| Compound | Symmetry | Case | Theory | Remark | Result | experiment |
|---|---|---|---|---|---|---|
| cadmium tellurate (CdTeO4) | P2/c, #13 | - | derived from HSE06, and from the study of doping limits (r2SCAN, against HSE06's band edges) | - | separation of the n-type and p-type Fermi-level pinning energies 2.14 eV | - |
| Cu2SiS3 | Cmc21 | - | HSE06+D3 | - | E_f -0.57 eV atom⁻¹ | - |
| Hf3Y5N8 | R-3m, #166 | - | DFT (r2SCAN) | - | theoretical bandgap 0.00 eV | - |
| (100) ErTl2Cl5 surface | Pnma, #62 | - | r2SCAN+rVV10 | - | surface formation energy 0.27 J m⁻² | - |
| scheelite-type dysprosium orthoniobate | - | P interstitial defect (P_i) | the study of a defect (r2SCAN, against HSE06's band edges) | - | E_f(defect) at EF = (EV + EC)/2 for the most favorable chemical potentials 2.60 eV; energy to form the interstitial from its elemental reservoir at a mid-gap Fermi level 1.97 eV | - |
| Cu2AlBTe4 | I-4 | - | a search for surface states (r2SCAN) | may differ on a face or cut of like energy | theoretical band gap narrowing due to unoccupied surface states 0.29 eV; theoretical band gap narrowing due to occupied surface states 0.00 eV; theoretical portion of the bandgap spanned by surface states 0.29 eV | - |
| scandium dodecaboride (ScB12) | Fm-3m, #225 | - | r2SCAN+rVV10 | - | V/N 7.8 Å^3/atom | volume 7.80 Å³/atom (diffraction) |
| Cu2Ca3Ge3O12 | Ia-3d, #230 | - | r2SCAN+rVV10 | - | total magnetic moment per atom 0.00 μ_B/atom | - |
| Ti7ZrLa8Sb8O48 | P312, #149 | - | hybrid DFT (HSE06) | - | theoretical bandgap 4.76 eV | - |
| Fe2Zn3 | I4/mmm | - | DFT (r2SCAN) | - | total magnetic moment per atom 1.03 μ_B/atom | - |
| CuGe2As3 | Cc, #9 | - | r2SCAN+rVV10 | - | E_f -0.06 eV atom⁻¹ | - |
| (01-12) Ga4Co5Mn surface | R-3m, #166 | - | DFT (r2SCAN) | - | workfunction 4.45 eV | - |
| LiPdSn2 | R3m | (0001) surface | the study of adsorption in BEEF-vdW (on RPBE's structures) | - | Bayesian error estimate for the CH3 adsorption energy (BEEF-vdW) 0.18 eV | - |
| AlCu5Pd4 | C2/m, #12 | spin-restricted | r2SCAN+rVV10 | - | E_f -0.32 eV atom⁻¹ | - |
| VBa2O4 | I4/mmm, #139 | - | r2SCAN+U | - | V/N 15.2 Å^3/atom | - |
| Fe4MnHf | F-43m, #216 | - | DFT (r2SCAN) | - | highest magnetic moment on any atom 3.61 μB; magnetisation μ0M 1.67 T; absolute value of the spin polarization at EF 3 %; energy of the lowest non-ferromagnetic order relative to the ferromagnetic state 131 meV per magnetic atom | - |
| (001) AgPt5Si surface | P4/mmm, #123 | - | the study of adsorption in the RPA (on RPBE's orbitals and structures) | - | E_top − E_other for CO (RPA, most favorable other site) -0.24 eV; energy of on-top H relative to its most favourable other adsorption site in the random phase approximation 0.05 eV | - |
| Mg6CdIn | P-6m2 | - | DFT (r2SCAN) | - | shear modulus G 20 GPa; E 51 GPa | - |
| Y2GeO5 | C2/c | (10-1) surface | DFT (r2SCAN) | - | surface formation energy 1.01 J m⁻² | - |
| AlGaN2 | P3m1, #156 | - | DFT (r2SCAN) | - | theoretical density 4.75 g/cm³; E_hull (compound itself excluded from the hull) 9 meV atom⁻¹; E_coh 5.13 eV atom⁻¹ | - |
| Y2Ru | I4/mcm | (100) surface | DFT (r2SCAN) | - | workfunction 2.37 eV | - |
| Al9Co3U2 | Cmcm, #63 | - | DFT (r2SCAN) | - | total magnetic moment per atom 0.00 μ_B/atom | - |
| GdAg3Br6 | C2 | - | r2SCAN+rVV10 | - | shear modulus G 9 GPa; E 24 GPa | - |
| Sn15Mg16SiP32 | I-4, #82 | - | r2SCANh | - | theoretical bandgap 2.36 eV | - |